First-principles data

| formula | symmetry | system | method | remark | highest phonon wavenumber at q = 0 (without LO–TO splitting) [cm⁻¹] | experimental value |
|---|---|---|---|---|---|---|
| MgCd5S2Te4 | P3m1 | - | HSE06 | without LO-TO splitting | 363 | - |
| monoclinic Cs2KAc3Te6 | C2/m, no. 12 | - | PBEsol | without LO-TO splitting | 119 | - |
| trigonal ordered Ba0.5Ca0.5CuZn | P-3m1, no. 164 | - | PET-MAD-S 1.6 (machine-learned potential) | without LO-TO splitting | 176 | - |
| orthorhombic AuC2N3 | Cmcm, no. 63 | - | HSE06+D3 | without LO-TO splitting | 2523 | - |
| MgZn4SeTe4 | Imm2 | +2.4% uniaxial strain along [001], other dimensions held | r2SCAN | without LO-TO splitting | 297 | - |
| rhombohedral GaAl3BP5 | R3m, no. 160 | - | SevenNet-l3i5 (machine-learned potential) | without LO-TO splitting | 732 | - |
| tetragonal Sr3Sc2O6 | I4/mmm, no. 139 | -1.2% biaxial strain parallel to (001) | r2SCAN | without LO-TO splitting | 673 | - |
| trigonal Ta2Ti4C3N3 | P3m1, no. 156 | - | MACE-MPA-0 (machine-learned potential) | without LO-TO splitting | 703 | - |
| orthorhombic dicalcium cuprate (Ca2CuO3) | Immm, no. 71 | +2% biaxial strain parallel to (100) | HSE06 | without LO-TO splitting | 580 | unstrained Ca2CuO3 (Immm): highest zone-centre phonon 670 cm⁻¹ (powder, FTIR transmission) |
| orthorhombic SrLuAuS3 | Cmcm, no. 63 | - | r2SCAN | without LO-TO splitting | 317 | - |
| tetragonal IrPt4 | I4/m, no. 87 | under uniaxial strain of +1% in the [110] direction | MACE-MPA-0 (machine-learned potential) | without LO-TO splitting | 160 | - |
| hexagonal aluminum antimonide (AlSb) | P63/mmc, no. 194 | - | PBEsol | without LO-TO splitting | 285 | AlSb (F-43m): highest zone-centre phonon 319 cm⁻¹ (infrared reststrahlen reflectivity) |
| monoclinic CoPtSe4 | P2/m, no. 10 | uniaxial strain ∥ [010]: +3%, transverse dimensions constant | rVV10 | without LO-TO splitting | 249 | - |
| beta-magnesium pyrophosphate | C2/m, no. 12 | - | PBEsol | without LO-TO splitting | 1115 | - |
| monoclinic Mg2CdS3 | Cc, no. 9 | in the Mg2ZnS3 lattice | r2SCAN | without LO-TO splitting | 405 | - |
| tetragonal MnAgZnIn | P4mm, no. 99 | - | PBEsol | doubtful: it relaxed to a cell whose proportions differ from the given one's by over 8%; without LO-TO splitting | 216 | - |
| Y2O2Te | I4/mmm | at 10 GPa | PBEsol | without LO-TO splitting | 566 | - |
| tetragonal CaMgZn2Al | I-4m2, no. 119 | - | HSE06 | without LO-TO splitting | 261 | - |
| rhombohedral InAu2Sb | R-3m, no. 166 | under uniaxial strain of +0.8% in the [1-100] direction | r2SCAN | without LO-TO splitting | 118 | - |
| cubic AgCuAl6 | Fm-3m, no. 225 | - | PBEsol | without LO-TO splitting | 358 | - |
| cubic TiNH | F-43m, no. 216 | in the ZrNH lattice | PBEsol+U | without LO-TO splitting | 846 | - |
| rhombohedral KCoTe2 | R3m, no. 160 | - | HSE06 | without LO-TO splitting | 250 | - |
| orthorhombic Rb3AuCl2 | Immm, no. 71 | - | PET-OMAD-S (machine-learned potential) | without LO-TO splitting | 119 | - |
| monoclinic GaAl3N3Sb | Cm, no. 8 | - | HSE06 | without LO-TO splitting | 834 | - |